GGA-PBE gives ZrS2Cl2 in C2/m a volume of 28.5 Å³/atom.

r2SCAN+rVV10 predicts that LaPt2Ge in P63/mmc has a volume of 20.6 Å³/atom.

r²SCAN predicts that iron(III) tantalate (FeTaO4) in P2/c has a volume of 10.9 Å³/atom.

GGA-PBE gives NdTaON2 in Pnma a volume of 13.1 Å³/atom.

r²SCAN predicts that ordered Mg0.25Zn0.75Te in P-43m has a volume of 29.9 Å³/atom.

r²SCAN gives NdSmO3 in Cm a volume of 15.4 Å³/atom.

r²SCAN gives sodium trifluorostannate (NaSnF3) in R-3 a volume of 19.2 Å³/atom.

r²SCAN predicts that ZrCu in Pm-3m has a volume of 17.4 Å³/atom.

r2SCAN+U gives Ba2MnO3 in C2/c a volume of 17.8 Å³/atom. Experiment gives Ba2MnO3 (Cc) a volume of 17.88 Å³/atom (diffraction).

r²SCAN gives ZrCuAl in R-3m a volume of 16.4 Å³/atom.

r²SCAN gives Li3Sc5Rh2Cd2 in F-43m (without spin polarization) a volume of 21.1 Å³/atom.

r²SCAN gives CuSi2P3 in Cmc2_1 (without spin polarization) a volume of 17.9 Å³/atom.

r2SCAN+U predicts that Cs2MoTcCl9 in R3m has a volume of 31.9 Å³/atom.

r²SCAN gives Rb2MgHgF6 in Fm-3m a volume of 15.7 Å³/atom.

r2SCAN+rVV10 gives Ra3IBr5 in Imm2 a volume of 41.9 Å³/atom.

r2SCAN+rVV10 predicts that LiBiO2 in Cc has a volume of 13.9 Å³/atom. In experiments on LiBiO2 (Ibam), the volume is 14.51 Å³/atom (diffraction).

r2SCANh gives lead zinc tungstate (Pb2ZnWO6) in R3 a volume of 13.0 Å³/atom.

r2SCAN+rVV10 predicts that WNBr3 in P-42_1m has a volume of 25.5 Å³/atom.

GGA-PBE predicts that strontium metaborate (SrB2O4) in C2/c has a volume of 12.8 Å³/atom. As measured, SrB2O4 (Pbcn) has a volume of 12.26 Å³/atom (293 K, diffraction).

r2SCAN+U predicts that CsCoPdF5 in Imma has a volume of 16.4 Å³/atom.

r²SCAN predicts that TaCo in P4/mmm (no spin) has a volume of 13.8 Å³/atom.

r2SCAN+D3 gives PBr3Cl14 in R3 a volume of 29.3 Å³/atom.

r²SCAN gives α-alane (aluminum hydride) a volume of 8.3 Å³/atom. When AlH3 (Pnnm) is measured, the volume is 9.52 Å³/atom (293 K, diffraction).

r²SCAN gives hcp Re in P63/mmc a volume of 14.7 Å³/atom. As measured, Re (P63/mmc) has a volume of 14.71 Å³/atom (diffraction).